alpha-Cs3Sb2Cl9 in P-3m1
functional: hybrid DFT (HSE06)
calculated lowest direct bandgap: 2.99 eV
calculated fundamental gap including spin–orbit effects: 2.63 eV
experiment: optical gap = 2.86 eV (295 K, UV-vis absorption); Cs3Sb2Cl9 (orthorhombic beta phase, Pnma): optical gap = 2.98 eV (UV-vis diffuse reflectance)

KLiS in P4/nmm, No. 129
functional: DFT (r2SCAN)
calculated lowest direct bandgap: 3.78 eV

gamma-InSe in R3m, No. 160
functional: hybrid DFT (HSE06)
calculated lowest direct bandgap: 1.04 eV
experiment: smallest direct gap = 1.35 eV (rhombohedral)

CaIn$_{2}$N$_{2}$ in P6$_{3}$/mmc, No. 194
functional: DFT (r2SCAN)
calculated lowest direct bandgap: 0.83 eV

CaCu$_{2}$SiSe$_{4}$ in I222, No. 23
functional: hybrid DFT (HSE06)
calculated lowest direct bandgap: 0.99 eV

Ag2MgTe2 in P-3m1
functional: hybrid DFT (HSE06)
calculated lowest direct bandgap: 1.45 eV

InGa$_{2}$Se$_{3}$ in P1, No. 1
functional: hybrid DFT (HSE06)
calculated lowest direct bandgap: 1.57 eV

Na$_{2}$AuSb in Cmcm, No. 63
functional: hybrid DFT (HSE06)
calculated lowest direct bandgap: 0.72 eV
calculated fundamental gap including spin–orbit effects: 0.53 eV

Sb$_{2}$O$_{3}$ in Cmc2$_{1}$, No. 36
functional: hybrid DFT (HSE06)
calculated lowest direct bandgap: 3.85 eV
experiment: Sb2O3 (Pccn): optical gap = 3.32 eV (taking the transition as direct, at an unstated temperature, by diffuse reflectance, on a powder)

ScGeS$_{3}$ in P$\bar{3}$1m, No. 162
functional: hybrid DFT (HSE06)
calculated lowest direct bandgap: 1.76 eV

ReAlSi in Ibam, No. 72
functional: hybrid DFT (HSE06)
calculated lowest direct bandgap: 1.17 eV

SrZnPF in P4/nmm, No. 129
functional: hybrid DFT (HSE06)
calculated lowest direct bandgap: 1.71 eV